Simulation summary

Task: estimate the PBEsol result for Ga₃AlN₃P (space group R3m).
Answer: volume 13.1 Å³ per atom

Task: estimate the r2SCAN result for Rb₄In₄Po₃Te (space group Cm).
Answer: volume 41.6 Å³ per atom

Task: estimate the PBEsol result for MgCd3STe3 (space group R3m).
Answer: volume 31.6 Å³ per atom

Task: estimate the OFR2 result for Ba₂ZrPdO₆ (barium zirconium palladium oxide) (space group Fm3̄m).
Answer: volume 13.5 Å³ per atom

Task: estimate the SevenNet-l3i5 (machine-learned potential) result for Ru7Ni3 (space group C2/m).
Answer: volume 13.1 Å³ per atom

Q: What does r2SCAN give for Ir₂AgPt₃Ni₂Al₈ (space group Amm2)?
A: The volume is 13.7 Å³ per atom.

Q: What does r2SCAN give for YBi₂Cu₃O₆ (yttrium bismuth copper oxide) (space group C2/m)?
A: The volume is 16.5 Å³ per atom.

Q: What does PET-OMAD-S (machine-learned potential) give for ScHfAs (scandium hafnium arsenide) (space group P4/nmm)?
A: The volume is 19.4 Å³ per atom.

Task: estimate the r2SCAN result for Ba₂Bi₂O₅ (barium bismuth oxide) (space group P2₁/c) (at 3 GPa).
Answer: volume 17.8 Å³ per atom

Task: estimate the PBEsol result for TiCoPtZn intermetallic (space group I4̄m2).
Answer: volume 13.4 Å³ per atom

Q: What does HSE03 give for TiZnGa₂ intermetallic (space group P4/mmm)?
A: The volume is 15.1 Å³ per atom.

Task: estimate the PET-OMAD-S (machine-learned potential) result for delta-WN (space group P6̄m2) (+3% uniaxial strain along [0001]).
Answer: volume 10.2 Å³ per atom
In the lab, unstrained WN (P-6m2) shows a volume of 10.23 Å³/atom (diffraction).

Q: What does SevenNet-0+D3(BJ) (machine-learned potential) give for InAl₆Sb₇ (indium aluminum antimonide) (space group R3)?
A: The volume is 30.0 Å³ per atom.

Q: What does r2SCAN give for Al₃Y₃AgCuCd (space group P6̄)?
A: The volume is 21.0 Å³ per atom.

Q: What does LDA give for Sn₂S (tin sulfide) (space group P6₃/mmc)?
A: The volume is 23.5 Å³ per atom.

Q: What does PBEsol give for Cs₃SO₄H (space group P4̄3m) (-1% uniaxial strain along [111])?
A: The volume is 23.0 Å³ per atom.

Task: estimate the r2SCAN result for KScIn2Br6 (space group R3) (at 6 GPa).
Answer: volume 27.8 Å³ per atom

Q: What does HSEsol give for Ru₆Sn₅P (ruthenium tin phosphide) (space group Immm)?
A: The volume is 15.3 Å³ per atom.

Q: What does PBEsol give for In5Ga3As8 (space group Pmm2) (Pmm2 order with 38% unlike pairs)?
A: The volume is 26.1 Å³ per atom.

Task: estimate the HSE06 result for Sn₂CuTe₂F₂ (space group P4̄m2).
Answer: volume 21.8 Å³ per atom

Q: What does SevenNet-0 (machine-learned potential) give for PdAu₃Sn₆ intermetallic (space group P3m1) (-0.8% biaxial strain in the (0001) plane)?
A: The volume is 24.4 Å³ per atom.

Q: What does MACE-MPA-0 (machine-learned potential) give for BaLaZnNbO6 (space group P1) (-1% uniaxial strain along [001])?
A: The volume is 13.8 Å³ per atom.

Q: What does r2SCAN+D3(BJ) give for SOI2 (space group P21/c) (at 1 GPa)?
A: The volume is 28.3 Å³ per atom.

Task: estimate the SevenNet-l3i5 (machine-learned potential) result for Ca₂CuF₈ (calcium copper fluoride) (space group C2/m) (+1% biaxial strain in the (010) plane).
Answer: volume 13.8 Å³ per atom

Task: estimate the r2SCAN result for Ga₃AlP₂As₂ (space group Fmm2).
Answer: volume 21.5 Å³ per atom

Q: What does EAM (force field) give for PdAl intermetallic (space group P2₁3)?
A: The volume is 16.1 Å³ per atom.

Task: estimate the HSE06 result for CaMgPH (space group R3̄m) (+2% biaxial strain in the (0001) plane).
Answer: volume 19.0 Å³ per atom

Task: estimate the PBEsol result for Ca₂CdAsSb (space group Cmc2₁).
Answer: volume 27.0 Å³ per atom

Q: What does PET-OMAD-S+D3(BJ) (machine-learned potential) give for C₉H₅N (space group P1̄)?
A: The volume is 10.5 Å³ per atom.
As measured, it has a volume of 11.57 Å³/atom (173 K, diffraction).

Task: estimate the r2SCAN result for VNbWRu3 (space group P4mm) (-0.8% biaxial strain in the (001) plane).
Answer: volume 14.6 Å³ per atom

Task: estimate the PET-OMat-S (machine-learned potential) result for PbHg₅S₄Se₂ (space group P3m1).
Answer: volume 29.5 Å³ per atom

Task: estimate the HSE06 result for BAs (space group P4₂/mnm).
Answer: volume 14.3 Å³ per atom
In experiments on BAs (F-43m), the volume is 13.63 Å³/atom (diffraction).